First-principles data

Task: estimate the DFT (PBEsol) result for ScBN₂ (P3m1).
Answer: V/N 9.9 A^3/atom

Q: What does SevenNet-l3i5+D3(BJ) (machine-learned potential) give for SnZnO₂ (P4mm) (at 2 GPa)?
A: The V/N is 14.7 A^3/atom.

Task: estimate the DFT (PBE) result for MgCu₂TiO₄ (P6̄m2).
Answer: V/N 11.6 A^3/atom

Task: estimate the DFT (PBEsol) result for zinc-blende CdS (F4̄3m).
Answer: V/N 24.9 A^3/atom
Experimentally, CdS (F-43m) has a volume of 24.81 Å³/atom (diffraction).

Q: What does PBE+D3(BJ) give for MoNbSe₄ (P6̄m2)?
A: The V/N is 20.4 A^3/atom.

Task: estimate the r2SCAN meta-GGA result for ScCu₂ (I4/mmm).
Answer: V/N 14.9 A^3/atom

Task: estimate the PET-MAD-S 1.6+D3(BJ) (machine-learned potential) result for KHgSb (P6₃/mmc).
Answer: V/N 33.0 A^3/atom

Q: What does PET-OMat-S (machine-learned potential) give for ordered PbS₀.₆Te₀.₄ (I4̄m2)?
A: The V/N is 41.0 A^3/atom.

Q: What does DFT (PBEsol) give for CoNi₄Si₁₀ (I4/mmm) (-3% uniaxial strain along [100])?
A: The V/N is 12.7 A^3/atom.

Q: What does r2SCAN+D3(BJ) give for 1T-TiSe₂ (at 3 GPa)?
A: The V/N is 20.3 A^3/atom.
In experiments on TiSe2 (P-3m1) at ambient pressure, the volume is 21.60 Å³/atom (diffraction).

Task: estimate the DFT (PBE) result for K₂ZrWO₆ (P4/mmm) (at 3 GPa).
Answer: V/N 13.4 A^3/atom

Q: What does DFT (PBEsol) give for MoAg (Cmmm) (-0.8% biaxial strain in the (001) plane)?
A: The V/N is 15.6 A^3/atom.

Q: What does DFT (PBEsol) give for MgBe₂P₂ (P3̄m1)?
A: The V/N is 14.1 A^3/atom.

Task: estimate the SevenNet-l3i5 (machine-learned potential) result for ZnO (P6₃mc).
Answer: V/N 12.4 A^3/atom

Task: estimate the MACE-MPA-0 (machine-learned potential) result for ordered InGa₀.₅Al₀.₅O₃ (Cm).
Answer: V/N 12.3 A^3/atom

Task: estimate the SCAN result for Al₂GaAs₃ (I4̄m2).
Answer: V/N 22.8 A^3/atom

Task: estimate the PET-OMAD-S (machine-learned potential) result for ZrSi₂O₆ (C2) (-1% uniaxial strain along [100]).
Answer: V/N 15.6 A^3/atom

Task: estimate the DFT (PBEsol) result for wurtzite AlN (P63mc).
Answer: V/N 10.5 A^3/atom
As measured, AlN (P63mc) has a volume of 10.43 Å³/atom (diffraction).

Task: estimate the MACE-MPA-0 (machine-learned potential) result for CaPbSn₂O₆ (Pmm2).
Answer: V/N 14.0 A^3/atom

Task: estimate the DFT (PBE) result for Sb₂O₃ (P3̄m1).
Answer: V/N 14.4 A^3/atom
Experimentally, Sb2O3 (Fd-3m) has a volume of 17.17 Å³/atom (diffraction).

Task: estimate the MACE-MPA-0+D3(BJ) (machine-learned potential) result for ordered Hf₀.₂₅Zr₀.₇₅O₂ (R3̄m).
Answer: V/N 11.1 A^3/atom

Q: What does DFT (PBE) give for TaP (P6̄m2) (-0.75% biaxial strain in the (11-20) plane)?
A: The V/N is 15.8 A^3/atom.

Task: estimate the DFT-LDA result for Ge₂Ga₂S₅ (P3̄m1).
Answer: V/N 18.4 A^3/atom

Task: estimate the DFT-LDA result for NbS₂ (P6₃/mmc).
Answer: V/N 17.8 A^3/atom

Task: estimate the DFT (PBE) result for ZrMoS₅ (Pm).
Answer: V/N 24.4 A^3/atom

Q: What does r2SCAN+D3(BJ)-ATM give for 2H-WSe₂ (-3.6% biaxial strain in the (0001) plane)?
A: The V/N is 19.7 A^3/atom.
As measured, unstrained WSe2 (P63/mmc) has a volume of 20.15 Å³/atom (diffraction).

Task: estimate the DFT (PBE) result for Ta2Mo2CN3 (P4/mmm) (at 8 GPa).
Answer: V/N 10.3 A^3/atom

Q: What does GFN1-xTB (tight binding) give for AlB₄N₄As (Cm)?
A: The V/N is 12.4 A^3/atom.

Task: estimate the DFT (PBEsol) result for ordered CuS₀.₈Te₀.₂ (Cm).
Answer: V/N 18.0 A^3/atom

Task: estimate the MACE-MPA-0 (machine-learned potential) result for tetragonal YOCl (P4/nmm).
Answer: V/N 16.9 A^3/atom
Experiment gives it a volume of 16.75 Å³/atom (diffraction).

Q: What does DFT (PBE) give for NbMoN₂ (Imm2)?
A: The V/N is 10.6 A^3/atom.

Task: estimate the DFT (PBEsol) result for ordered Sn₀.₅Si₀.₂₅Ge₀.₂₅O₂ (Imm2).
Answer: V/N 10.4 A^3/atom